Calculations on Cu4MnSi2S7 (space group C2) with MACE-MPA-0 (machine-learned potential) (remark: without LO-TO splitting) yield a highest zone-center phonon frequency of 490 cm-1. Experiment gives C32H34N2O2S2 (P-1) a volume of 9.44 Å³/atom (173 K, diffraction). With r2SCAN+rVV10, we obtain for C32H34N2O2S2 (space group P-1) a volume of 8.9 Å³/atom. Calculations on InB4P4Sb (space group Imm2) with MACE-MPA-0 (machine-learned potential) yield a lowest optical phonon at the zone centre (negative if imaginary) of 54.66 cm⁻¹. With r2SCAN+rVV10, we obtain for CoBiS3 (space group C2/m) a volume of 21.9 Å³/atom. With GW (G0W0 from r2SCAN), we obtain for C14H4S12 (space group P2_1) (-1.6% [100] uniaxial strain) a calculated band gap of 2.97 eV. Calculations on W2Ru (space group Cmcm) with MS-B86bl yield a density of states within about 0.2 eV of the Fermi level of 0.802 states/eV per atom. With PET-MAD-S 1.6 (machine-learned potential), we obtain for La2AgAuO4 (space group P-1) (-1% uniaxial strain along [010]) a volume of 18.2 Å³/atom. Calculations on 3R-LaCuO2 ((11-20) biaxial strain, ε = +3%) with vdW-DF yield an energy relative to the unstrained cell of 18.51 meV/atom and a mean in-plane stress, positive in tension of 4.995 GPa. With rVV10, we obtain for C14H30Cl2N4O8 (space group P1) (remark: without LO-TO splitting) a highest zone-center phonon frequency of 3349 cm-1. Measurements on MnGeO3 (Pbca) find a volume of 12.20 Å³/atom (diffraction). With r2SCAN, we obtain for MnGeO3 (space group C2/c) (spin-restricted) a volume of 11.8 Å³/atom. With LDA, we obtain for HfS3 (space group P2_1/m) (-1.5% [100] uniaxial strain) a hole mass (harmonic mean over directions) of 0.675 m_e, an energy relative to the unstrained cell of 1.824 meV/atom and a uniaxial stress, positive in tension of -2.112 GPa. Calculations on PbMg4S3Se2 (space group I4mm) with HSE06 yield a calculated band gap of 1.63 eV.